{"formula": "Hf3Ru4Zn", "sg": "R-3m, No. 166", "case": "biaxially strained by +2% in the (0001) plane", "xc": "HSE", "average volume per atom [Å³ per atom]": 16.3}
{"formula": "Cr6InSi", "sg": "Pm-3, No. 200", "xc": "PET-OMat-S (machine-learned potential)", "average volume per atom [Å³ per atom]": 12.7}
{"formula": "Co3CuAl4", "sg": "P2/m, No. 10", "case": "+1.2% uniaxial strain parallel to [001]", "xc": "PET-OMat-S (machine-learned potential)", "average volume per atom [Å³ per atom]": 12.3}
{"formula": "ordered MgP0.5Sb1.5", "sg": "Cmc21, No. 36", "xc": "SevenNet-l3i5 (machine-learned potential)", "average volume per atom [Å³ per atom]": 32.9}
{"formula": "CaGe4O9", "sg": "C2, No. 5", "case": "biaxially strained by +1% in the (010) plane", "xc": "r²SCAN", "average volume per atom [Å³ per atom]": 12.3}
{"formula": "GeSb2Se4", "sg": "I-4m2, No. 119", "xc": "r²SCAN", "average volume per atom [Å³ per atom]": 26.1}
{"formula": "wurtz-stannite Cu2ZnGeSe4", "case": "biaxially strained by +0.8% in the (100) plane", "xc": "PET-OMAD-S (machine-learned potential)", "average volume per atom [Å³ per atom]": 21.6, "measured": "unstrained Cu2ZnGeSe4 (I-42m): volume = 21.73 Å³/atom (diffraction)"}
{"formula": "YHfTi2N4", "sg": "P2/m, No. 10", "xc": "r²SCAN", "average volume per atom [Å³ per atom]": 11.2}
{"formula": "Lu4CTe3", "sg": "Cmmm, No. 65", "xc": "r²SCAN", "average volume per atom [Å³ per atom]": 24.6}
{"formula": "Sn3Se4", "sg": "C2/m", "case": "at 4.5 GPa", "xc": "TM", "average volume per atom [Å³ per atom]": 24.7}
{"formula": "AgBC4N4", "sg": "P-43m, No. 215", "case": "under 1.5 GPa", "xc": "B1WC", "average volume per atom [Å³ per atom]": 18.0}
{"formula": "CaWO4", "sg": "I41/a, No. 88", "xc": "GGA-PBEsol", "average volume per atom [Å³ per atom]": 12.8, "measured": "volume = 13.03 Å³/atom (diffraction)"}
{"formula": "scheelite-type BaMoO4", "sg": "I41/a, No. 88", "xc": "optPBE-vdW", "average volume per atom [Å³ per atom]": 17.2, "measured": "volume = 16.67 Å³/atom (298 K, diffraction)"}
{"formula": "MgCuAs", "sg": "I41md, No. 109", "xc": "MACE-MPA-0 (machine-learned potential)", "average volume per atom [Å³ per atom]": 18.3, "measured": "MgCuAs (P4/nmm): volume = 16.31 Å³/atom (diffraction)"}
{"formula": "VRu3", "sg": "Imm2, No. 44", "xc": "r²SCAN", "average volume per atom [Å³ per atom]": 13.5}
{"formula": "orthorhombic SrCuO2", "case": "+1% uniaxial strain parallel to [010]", "xc": "r²SCAN", "average volume per atom [Å³ per atom]": 13.5}
{"formula": "IrIn2", "sg": "Fddd, No. 70", "xc": "MACE-MPA-0 (machine-learned potential)", "average volume per atom [Å³ per atom]": 20.5}
{"formula": "ordered BeGe0.5Si0.5As2", "sg": "Fmm2, No. 42", "xc": "r²SCAN", "average volume per atom [Å³ per atom]": 19.4}
{"formula": "Rh2Pt3", "sg": "R-3m, No. 166", "xc": "PET-OMat-S (machine-learned potential)", "average volume per atom [Å³ per atom]": 15.0}
{"formula": "In3O", "sg": "P6322", "xc": "GGA-PBEsol", "average volume per atom [Å³ per atom]": 20.5}
{"formula": "AlGaO3", "sg": "R3c, No. 161", "xc": "HSEsol", "average volume per atom [Å³ per atom]": 8.9}
{"formula": "Pd3Cu3Au2", "sg": "Cmmm, No. 65", "xc": "GGA-PBEsol", "average volume per atom [Å³ per atom]": 14.0}
{"formula": "LiPS", "sg": "P21/m, No. 11", "xc": "rev-vdW-DF2", "average volume per atom [Å³ per atom]": 18.5}
{"formula": "γ-InSe", "sg": "R3m, No. 160", "case": "-2% uniaxial strain parallel to [1-100]", "xc": "HSE06+D3", "average volume per atom [Å³ per atom]": 29.8}
{"formula": "Ag2CuInS4", "sg": "C2, No. 5", "xc": "GGA-PBEsol", "average volume per atom [Å³ per atom]": 21.3}
{"formula": "VRhCoIr", "sg": "Pmmm", "case": "+1.6% biaxial strain in the (001) plane", "xc": "PET-OMat-S (machine-learned potential)", "average volume per atom [Å³ per atom]": 13.2}
{"formula": "Nb2VC", "sg": "P63/mmc, No. 194", "xc": "SevenNet-l3i5 (machine-learned potential)", "average volume per atom [Å³ per atom]": 14.4}
{"formula": "cubic Laves phase LaAl2", "sg": "Fd-3m, No. 227", "xc": "AM05", "average volume per atom [Å³ per atom]": 21.8}
{"formula": "CdPb3S3Se", "sg": "R3m", "xc": "r²SCAN", "average volume per atom [Å³ per atom]": 25.6}
{"formula": "Ba2ZnAsBi", "sg": "P21/m, No. 11", "xc": "HSE", "average volume per atom [Å³ per atom]": 36.5}
{"formula": "SrZrTeO6", "sg": "P312", "xc": "HSE", "average volume per atom [Å³ per atom]": 14.9}
{"formula": "Cr9Ir", "sg": "C2/m, No. 12", "xc": "GGA-PBEsol", "remark": "doubtful", "average volume per atom [Å³ per atom]": 11.6}